At the HSE06@PBE level, monoclinic ordered W0.5Mo0.5O3 (#11) shows a calculated energy gap of 2.63 eV.
At the PBE level, trigonal CuGaOTe (#156) shows a calculated energy gap of 0.00 eV.
According to PBE, hexagonal Ge2Pb (#187) has a calculated energy gap of 0.00 eV.
At the HSE06 level, trigonal MnTe2Zn (#164) (remark: not the ground state) shows a calculated energy gap of 0.00 eV. Experimentally, MnTe2Zn (alloy, F-43m) has an optical gap of 2.0 eV (UV-vis-NIR absorption edge).
At the r2SCAN level, tetragonal Co2NiSi6 (#139) (+2.4% biaxial strain in the (001) plane) shows a calculated energy gap of 0.00 eV.
According to GW (G0W0@LDA), trigonal ordered Mg0.5Zn0.5O (#156) has a calculated energy gap of 3.73 eV. In the lab, Mg0.5Zn0.5O (alloy) shows a band gap of 4.5 eV (film, metastable solid solution).
According to HSE06@PBE, tetragonal Al2LaO6Y (#121) (-3% biaxial strain in the (001) plane) has a calculated energy gap of 5.12 eV.
At the HSE06 level, La2O7Ti2 pyrochlore (+0.5% uniaxial strain along [110]) shows a calculated energy gap of 4.30 eV. Measurements on unstrained La2O7Ti2 (monoclinic perovskite, P21) find a band gap of 3.8 eV.
According to PBEsol, hexagonal AgCuInPd3 (#187) (at 2.5 GPa) has a calculated energy gap of 0.00 eV.
At the rev-vdW-DF2 level, Cd2In2O5 (P-3m1) (at 4 GPa) shows a calculated energy gap of 0.27 eV.
According to PW91, L12 Pt3Sn (-2.25% biaxial strain in the (110) plane) has a calculated energy gap of 0.00 eV.
At the revPBE+D3(BJ)+SOC level, hexagonal AgAl (#187) shows a calculated energy gap of 0.00 eV.
At the GW (G0W0@PBE) level, Ba2LaSbO6 (R-3) (+2% biaxial strain in the (0001) plane) shows a calculated energy gap of 5.25 eV.
At the LDA level, trigonal Mo7N8Nb (#156) (-3% uniaxial strain along [0001]) shows a calculated energy gap of 0.00 eV.
At the PBE level, defect chalcopyrite HgGa2Se4 (I-4) shows a calculated energy gap of 0.91 eV. As measured, HgGa2Se4 (I-4) has a band gap of 1.95 eV (defect chalcopyrite, 298 K).
At the GLLB-SC level, monoclinic ordered GeS0.25Se0.5Te0.25 (#6) (-2% uniaxial strain along [100]) shows a calculated energy gap of 1.01 eV.